DFT results

1. NiSiO3 (nickel metasilicate) (No. 148), -1.5% uniaxial strain along [0001]: HSE06 (remark: without LO-TO splitting) highest-frequency Γ mode without LO–TO splitting 812 cm⁻¹
2. RhIrCa2N2 (No. 47): PET-OMat-S (machine-learned potential) (remark: without LO-TO splitting) highest-frequency Γ mode without LO–TO splitting 899 cm⁻¹
3. HfO2 (Pca21), +1% uniaxial strain along [100]: r2SCAN distance from oxygen to the furthest atom in its first coordination sphere 2.269 angstrom, average strain perpendicular to the loading direction -0.226 %
4. BaPtCuGe2 (I-4m2): PET-OMAD-S (machine-learned potential) volume 20.5 A^3/atom
5. SnPtLaLi (No. 216): rMS-RPBEl volume 20.7 A^3/atom
6. IrMoSr (No. 129): r2SCAN D(E) averaged from about 0.2 eV below to about 0.2 eV above EF 0.813 states/eV per atom, unscreened plasma energy averaged over polarisation directions 3.593 eV, unscreened plasma energy in the basal plane 4.257 eV, c-axis unscreened plasma energy 1.579 eV, ⟨ρλ⟩ (orientational average) 14.93 10⁻¹⁶ Ω m², bulk resistivity × MFP, basal plane 10.55 10⁻¹⁶ Ω m²
7. SnBi2SrO6 (No. 146), at 4 GPa: r2SCANh calculated energy gap 4.04 eV
8. WSSe (No. 164), -2.4% biaxial strain in the (0001) plane, other dimensions held: HSE06+D3(BJ) calculated energy gap 1.39 eV; vs experiment: WSSe (P3m1): optical gap = 1.9 eV (film, 1 layer, 0 K, photoluminescence)
9. CdAs2 (cadmium diarsenide) (No. 98): HSE06@PBE calculated energy gap 0.86 eV; vs experiment: band gap = 1.0 eV (298 K)
10. GaBiSe2Te (No. 11), at 3 GPa: HSE06+D3(BJ) (remark: doubtful: the gap is so narrow that the bands may be crossed or inverted) calculated minimum direct energy gap 0.654 eV
11. NbAg2LiS4 (No. 111): PBEsol average high-frequency dielectric constant 4.479, orientationally averaged refractive index in the long-wavelength limit 2.116
12. Sn2PdAg5 (No. 139): PET-OMAD-S (machine-learned potential) Debye temperature derived from elastic moduli 184.9 K
13. YLa3S6 (No. 156), -1.5% biaxial strain in the (11-20) plane: PBEsol E(ε) − E(0) 2.315 meV per atom, direction-averaged in-plane stress σip (positive for tension) -1.025 GPa
14. VTe2 (vanadium(IV) telluride) (No. 187): rVV10 net magnetic moment μ 0.32 μB per atom
15. Zn4SeS3 (No. 215): PBEsol κl,avg (300 K) 21.16 W/(m K), κl,avg (300 K, no isotope scattering) 22.57 W/(m K)
16. TiCsO6Cl (No. 149), -2.4% biaxial strain in the (0001) plane: r2SCAN-L volume 15.0 A^3/atom
17. Cd4MgSe5 (No. 160), -1.2% biaxial strain in the (0001) plane: PBEsol E(ε) − E(0) 2.140 meV per atom, direction-averaged in-plane stress σip (positive for tension) -1.036 GPa
18. HgPb3S4 (No. 123): r2SCAN+SOC D(E) averaged from about 0.2 eV below to about 0.2 eV above EF 0.051 states/eV per atom
19. NaPbIrH6 (F-43m): PBEsol (remark: doubtful) harmonic mean of the directional hole effective masses 2.223 mₑ
20. AlAsO4 (aluminum orthoarsenate) (No. 216): TASK calculated minimum direct energy gap 6.543 eV
21. Ti2SSe3 (No. 164): HSE06 (remark: doubtful: it includes the strain energy of another functional's geometry) E_form -1.33 eV per atom
22. NiRhSc2 (No. 123): HSE06 B0 131 GPa
23. Al2In2N2PAs (P1): r2SCAN+D3(BJ)-ATM+SOC calculated energy gap 1.12 eV
24. Sn3Ge5 (No. 115): GFN1-xTB (tight binding) (remark: without LO-TO splitting) highest-frequency Γ mode without LO–TO splitting 233 cm⁻¹
25. AlGa5P4Sb2 (No. 25): HSE06 volume 23.0 A^3/atom
26. NiTiNb2 (No. 99): r2SCAN volume 15.9 A^3/atom
27. Nb2Si3C5 (No. 156): r2SCAN (remark: without LO-TO splitting) highest-frequency Γ mode without LO–TO splitting 809 cm⁻¹
28. Cd5HgSe2Te4 (C2): optB88-vdW (remark: doubtful: it includes the strain energy of another functional's geometry) E_form -0.39 eV per atom
29. anatase (titanium(IV) oxide), +1.5% uniaxial strain along [100], other dimensions held: PBEsol low-frequency dielectric constant 63.4; vs experiment: unstrained TiO2 (anatase, I41/amd): static permittivity = 31 (average over directions)
30. Au3Cu2Ca (No. 191): PET-OMAD-S (machine-learned potential) (remark: without LO-TO splitting) highest-frequency Γ mode without LO–TO splitting 239 cm⁻¹
31. w-boron nitride (No. 186), +2.4% uniaxial strain along [11-20], other dimensions held: r2SCAN calculated energy gap 5.72 eV; vs experiment: unstrained BN (hexagonal, P63/mmc): band gap = 6.0 eV (direct)
32. PdIr (No. 187): LDA D(E) averaged from about 0.2 eV below to about 0.2 eV above EF 1.626 states/eV per atom, average vF 3.080 10⁵ m/s